First-principles data

B3LYP gives rhombohedral YCsTe₃O₈ (R-3) (geometry: r2SCAN) a calculated electronic band gap of 5.09 eV. an optimally tuned hybrid with spin-orbit coupling gives ZnSe (geometry: r2SCAN) a calculated electronic band gap of 2.83 eV. In experiments on it, the band gap is 2.67 eV (300 K, direct). HISS predicts that monoclinic Li₂MoO₆Te (P2₁/c) (geometry: r2SCAN) has a calculated electronic band gap of 4.80 eV. mBJ predicts that monoclinic Ta₂Ba₃Se₉ (P2₁/c) (at the r2SCAN+rVV10 geometry) has a calculated electronic band gap of 1.66 eV. Measurements on it find a band gap of 1.6 eV (monoclinic Ba3TM2Se9 type, powder, 298 K, UV-vis diffuse reflectance). B3LYP gives orthorhombic CuY₂BaO₅ (Pnma) a calculated electronic band gap of 3.66 eV. r2SCAN0 gives rock-salt CoO (Fm-3m) a calculated electronic band gap of 4.82 eV. an optimally tuned hybrid with spin-orbit coupling predicts that beta-BiKSe₂ (at the r2SCAN+rVV10 geometry) has a calculated electronic band gap of 1.34 eV. In experiments on it, the optical gap is 1.09 eV (at room temperature, by diffuse reflectance, on a powder). B3LYP predicts that Ag2Mo2O7 (P-1) (remark: it relaxed far from the starting structure) has a calculated electronic band gap of 3.79 eV. When it is measured, the band gap is 2.63 eV (diffuse reflectance). vdW-DF3-opt2 predicts that orthorhombic MgB₄ (Pnma) has a calculated electronic band gap of 0.33 eV. QSGW predicts that rutile SnO2 (P42/mnm) (on the r2SCAN structure) has a calculated electronic band gap of 4.62 eV. As measured, SnO2 (P42/mnm) has a band gap of 3.5 eV (approximate). HSEsol gives orthorhombic Ti₄BaO₉ (Pmmn) a calculated electronic band gap of 4.51 eV. Experiment gives it a band gap of 3.7 eV. HSE06 with spin-orbit coupling gives orthorhombic HgTlCl₃ (Pnma) (at the r2SCAN+rVV10 geometry) a calculated electronic band gap of 3.42 eV. Measurements on HgTlCl3 (Pnma) find a band gap of 2.74 eV (single crystal, 292 K, optical absorption edge). HSE06+D3 gives orthorhombic SbSeI (Pnma) a calculated electronic band gap of 1.97 eV. Measurements on it find a band gap of 1.7 eV (powder, diffuse reflectance). HSEsol gives orthorhombic MnBaF₄ (Cmc2₁) a calculated electronic band gap of 5.07 eV. B3LYP predicts that cubic BSb (F-43m) has a calculated electronic band gap of 1.89 eV. r2SCAN0 predicts that monoclinic K₄GeP₄S₁₂ (C2/c) (at the r2SCAN+rVV10 geometry) has a calculated electronic band gap of 4.08 eV. Experimentally, K4GeP4S12 (monoclinic) has a band gap of 3.0 eV (single crystal). AM05 gives α-Cd₃As₂ (I4₁/acd) a calculated electronic band gap of 0.00 eV. Measurements on it find an optical gap of 0.08 eV (5 K, infrared reflectivity). BEEF-vdW gives Tl2Hg3Se4 (C2/c) a calculated electronic band gap of 1.29 eV. Measurements on it find an optical gap of 1.57 eV (at an unstated temperature). r2SCANh predicts that FeSiO3 (Pbca) has a calculated electronic band gap of 2.49 eV. B3LYP predicts that olivine FeLiPO₄ (after r2SCAN+U structural relaxation) has a calculated electronic band gap of 4.06 eV. HSE06 with spin-orbit coupling predicts that In4(P2S6)3 (P21/c) (on the r2SCAN+rVV10 structure) has a calculated electronic band gap of 2.54 eV. G0W0@r2SCAN predicts that ilmenite BiNaO₃ (geometry: r2SCAN) has a calculated electronic band gap of 3.02 eV. Experiment gives it a band gap of 2.6 eV. HISS predicts that rock-salt VO (after r2SCAN+U structural relaxation) has a calculated electronic band gap of 4.54 eV. B3LYP predicts that trigonal Mg₃Sb₂ (P-3m1) (at the r2SCAN+rVV10 geometry) has a calculated electronic band gap of 1.05 eV. In experiments on it, the band gap is 0.82 eV (hexagonal).